DFT results

[the study of a defect in HSE06 (in r²SCAN's lattice)] Zn3Se2S (space group Cc), cobalt on the zinc site (Co_Zn): E_A − E_VBM of the defect (HSE06) = 2.53 eV, distance of the deepest charge transition level from the closer band edge, calculated with HSE06 = 0.14 eV
[an estimate of Ce³⁺'s light (PBEsol ΔSCF and a learned potential's force constants, scaled to measurement)] NaGdGeO4 (space group Pnma): estimated Ce³⁺ 5d–4f photoluminescence (PL) energy = 2.90 eV
[r²SCAN+rVV10] Ti4CN2(130) slab (space group Cmcm): surface energy γ = 2.34 J m-2
[HSE06] Al2CTe (space group Pna2_1): calculated lowest direct bandgap = 2.24 eV, calculated band gap in the presence of spin-orbit coupling = 2.12 eV
[DD-RSH-CAM with spin-orbit coupling] InGeTe3 (space group P-31m): calculated electronic band gap = 1.03 eV
[r²SCAN+rVV10] Ba4Hf3TiO12 (space group Im-3m): modulus of rigidity = 114 GPa, Young's modulus of elasticity = 282 GPa
[r²SCANh] In7GaAl24P32 (space group P-43m): magnetization M = 0.00 μB/atom
[r²SCANh] Mg8Hg7Zn16GeS32 (space group P-42m): cell volume per atom = 21.8 Å^3/atom
[r2SCAN] Fe2IrB2(211) slab (space group P4/mbm): surface energy γ = 2.21 J m-2
[r2SCAN] CrRh4Pt4 (space group I4/mmm): density = 16.02 g/cm^3, energy above the convex hull of competing phases = 4 meV atom⁻¹, cohesive energy = 5.46 eV per atom, DOS(E_F) = 1.06 per eV per atom
[r²SCAN+rVV10] BaAg2Te2 (space group Pnma), neutral tellurium vacancy (V_Te), in the tellurium-rich limit: E_form = 2.00 eV
[r2SCAN] Ba3Pd2Zn3 (space group Cmcm): density = 6.17 g/cm^3, energy above the convex hull of competing phases = 22 meV atom⁻¹, cohesive energy = 2.79 eV per atom, DOS(E_F) = 0.56 per eV per atom
[PET-MAD] ZrSiS(001) slab (space group P4/nmm): E_ads(NH3, molecular) (MLIP energies and geometries) = -0.64 eV
[r2SCAN] CrMnPt6 (space group P4/mmm): density = 17.80 g/cm^3, energy above the convex hull of competing phases = 4 meV atom⁻¹, cohesive energy = 5.52 eV per atom, DOS(E_F) = 1.13 per eV per atom
[r2SCAN] CaPdIn2(010) slab (space group Cmcm): WF = 3.04 eV
[HSE06] Zr4O5N2 (space group I4cm): calculated electronic band gap = 3.60 eV
[r2SCAN] wadsleyite (Mg2SiO4) (space group Imma), aluminum interstitial (Al_i) (remark: with one Si atom pushed out of its site, may include the filling of a band): intercalation voltage for one added Al atom = -2.06 V
[r2SCAN] Ti6ZnGa(321) slab (space group Pm-3): surface energy γ = 2.03 J m-2
[r2SCAN] Sc8CoZn2 (space group C2/m): weighted surface energy of the Wulff shape = 1.355 J m-2, largest {hkl} Wulff area fraction = 12 %, flatness of the equilibrium crystal shape = 1.02, elongation ratio of the Wulff shape = 1.03, equilibrium crystal shape (ECS) sphericity Ψ = 0.96, E_f of a 5 nm nanoparticle = 0.030 eV per atom
[r2SCAN] Ti5O8 (space group P1): enthalpy of formation = -3.19 eV per atom
[r²SCAN+U, scaled to measurement] SrCa2O3 (space group P-3m1): r²SCAN+U emission energy E_em of Mn²⁺ = 2.10 eV
[r2SCAN] LaRh5Si2(001) slab (space group Immm): WF = 3.22 eV
[r2SCAN] Gd3ScMo6O24 (space group P1): modulus of rigidity = 33 GPa, Young's modulus of elasticity = 84 GPa
[r²SCAN+rVV10] AgGaGeSe4 (space group I-4): cell volume per atom = 24.8 Å^3/atom